With r²SCAN, we obtain for monoclinic HfO2 (space group P21/c) (remark: with a line 99% as strong at 395 cm⁻¹) a phonon frequency ω of the strongest Raman-active mode with 120 < ω < 400 cm⁻¹ of 146 1/cm.
Calculations on the SnClF(011) surface (space group Pnma) with r2SCAN+rVV10 yield a surface energy per unit area of 0.3 J/m^2.
With r2SCAN+U, we obtain for MoUO5 (space group Pcca) a volume of 14 Å³/atom. As measured, it has a volume of 13.80 Å³/atom (293 K, diffraction).
With r²SCAN, we obtain for PtTmGe2 (space group Immm) a theoretical density of 11.20 g/cm3 and a N(EF) of 0.26 per eV per atom.
With r²SCAN, we obtain for GdCa3Te4 (space group Pmmm) an attenuation length at a wavelength of 30.4 nm from time-dependent DFT of 24.2 nm, an attenuation length at a wavelength of 58.4 nm from time-dependent DFT of 66.8 nm, a TD-DFT reflectivity R at λ = 30.4 nm of 0.64 % and a TD-DFT reflectivity R at λ = 58.4 nm of 0.77 %.
With r²SCAN, we obtain for Na4PbO4 (space group Cmcm) an E_f of -1.4 eV per atom.
Calculations on InNaS2 (space group R-3m) with derived from AMSET without the carriers' screening of phonons (r2SCAN's bands fitted to HSE06's, with spin-orbit coupling), and from the phonons' Boltzmann equation (r2SCAN) yield a dimensionless figure of merit at 600 K, optimized over hole concentration, with the phonon thermal conductivity scaled from 300 K of 0.432.
Calculations on the CrVO4-type TlPO4(011) surface with r2SCAN+rVV10 yield an ionization potential (IP) of 8.2 eV.
Calculations on In4BaSe7 (space group Pmn2_1) with AMSET without the carriers' screening of phonons (r2SCAN's bands fitted to HSE06's, with spin-orbit coupling) yield a Fröhlich scattering fraction for holes in the impurity-free crystal at 900 K of 88 %, an AMSET p-type PF_best/PF_worst at 900 K and the optimal doping for the best axis of 7.8, a peak thermoelectric power factor (PF) for holes along the most favorable axis calculated with AMSET at 900 K of 3.2 μW/(cm K²), an AMSET-predicted p-type electrical conductivity at a carrier density of 10¹⁹ cm⁻³ and T = 900 K of 1 S/cm and a hole mobility at p = 10¹⁹ cm⁻³ and 900 K (AMSET) of 1 cm²/Vs.
Calculations on LuLiF4 (space group I4_1/a) with r2SCAN, Reuss's bound at 300 K yield a r2SCAN Reuss-averaged bulk modulus at 300 K of 86.0 GPa. In the lab, it shows a bulk modulus of 85 GPa (tetragonal I4_1/a, Birch-Murnaghan fit to experimental P-V data).
With r2SCAN+rVV10, we obtain for In2BiTe3 (space group Immm) a majority-minus-minority spin polarisation of the current of 0.00 %, a root-mean-square Fermi speed ⟨v_F²⟩^(1/2) of 6.76 10⁵ m/s, a smallest unscreened plasma frequency for any polarisation direction of 3.95 eV, a ρ × λ of 19.9 10⁻¹⁶ Ω m², a ρλ figure of merit along the optimum axis of 17.0 10⁻¹⁶ Ω m² and a ρλ along the worst axis of 22.0 10⁻¹⁶ Ω m².
With r²SCAN, we obtain for Pd7Mn3 (space group C2/m) a shear modulus G of 58 GPa and a Young's modulus E of 156 GPa.
With HSE06 with spin-orbit coupling where it matters, at 300 K, we obtain for BeCu2SiTe4 (space group I-42m) an electron density-of-states effective mass (HSE06) of 0.44 m0.
Calculations on Y4SbSe3 (space group R-3m) with r²SCAN yield an incompressibility of 77 GPa.
With r2SCAN+rVV10, we obtain for ZnBa3O4 (space group R-3c) an incompressibility of 82 GPa.
Calculations on CsH3Se2O6 (space group P1) with r2SCAN+rVV10 yield a magnetic moment of 0.0 Bohr magnetons per atom.
Calculations on Sc3AsTe2 (space group C2/m) with r2SCAN, for the best-conducting or the mean polarisation (remark: above a zero of ε1 at 1.39 eV that is too damped to count) yield a first plasmon energy Ep (best-conducting or mean polarisation) of 17.19 eV.
Calculations on WSrN3 (space group P2_1/c) with r²SCAN yield a high-frequency dielectric constant ε∞ (r2SCAN) of 7.50.
Calculations on pseudobrookite-type Ti2CoO5 with GGA-PBEsol yield a calculated energy band gap of 0.4 eV.
Calculations on Zn2GeSiP4 (space group I-4) with r2SCAN+rVV10 yield a theoretical density of 3.84 g/cm3, a signed distance to the hull of all other phases (positive above) of 0 meV/atom and an E_coh of 3.64 eV per atom.
Calculations on the GaAg2BS4(101) surface (space group I-4) with r²SCAN yield a surface energy per unit area of 0.4 J/m^2.
With rev-vdW-DF2, we obtain for 2Ha-TaSe2 a theoretical density of 8.44 g/cm3, a signed distance to the hull of all other phases (positive above) of 5 meV/atom and a N(EF) of 0.93 per eV per atom. As measured, it has a density of 8.66 g/cm³ (2H).
Calculations on Ti6Sr2O11N2 (space group C2/m) with r2SCANh yield a static dielectric constant κ of 40.
With PBE0, we obtain for alpha-Ga2O3 (space group R-3c) a static dielectric constant κ of 14. In the lab, Ga2O3 (alpha, corundum, R-3c) shows a static permittivity of 18.01 (film, along c, 300 K, infrared ellipsometry with LST relation).
With r2SCANh, of the electrons alone, at long wavelengths, we obtain for W2SrO6 (space group C2/m) an optical anisotropy Δn of 0.639 and a refractive index of 2.109.
Calculations on SnCs2O2 (space group P-1) with r2SCAN+rVV10 yield an E_f of -1.6 eV per atom.
Calculations on delafossite AgLuO2 with HSE yield a static dielectric constant κ of 10.
Calculations on the Lu4LiGe4(101) surface (space group Pnma) with r²SCAN yield a vacuum work function of 3.7 eV.
Calculations on AlB2-type MgB2 (space group P6/mmm) with G₀W₀@r2SCAN yield an inelastic lifetime τ of 2 eV electrons in the G0W0 approximation of 6.8 fs, a G0W0 electron inelastic scattering length at 2 eV of 9.2 nm, a G0W0 electron inelastic scattering length at 5 eV of 2.6 nm, a quasihole lifetime at 2 eV from one-shot GW of 4.6 fs and a hot-hole inelastic mean free path λh at 2 eV from one-shot GW of 3.9 nm.
Calculations on α-PbO2-type GeO2 with r²SCAN yield a theoretical density of 6.35 g/cm3, a signed distance to the hull of all other phases (positive above) of 36 meV/atom and an E_coh of 4.97 eV per atom. Measurements on GeO2 (rutile, P42/mnm) find a cohesive energy of 340.9 kcal/mol. Measurements on GeO2 (tetragonal, P42/mnm) find a density of 6.239 g/cm³ (298 K).
Calculations on RbAg2AsS4 (space group I222) with HSE yield a calculated energy band gap of 1.6 eV.
With Boltzmann equation in r2SCAN+U, we obtain for V6Cu7O19 (space group P-1) (remark: without scattering by spins) a κL,max/κL,min at 300 K from the r²SCAN+U phonon BTE of 1.42, a lowest directional κL at 300 K (r2SCAN+U, phonon BTE) of 1.78 W/(m·K) and an average lattice thermal conductivity at 300 K (r2SCAN+U) of 2.10 W/(m·K).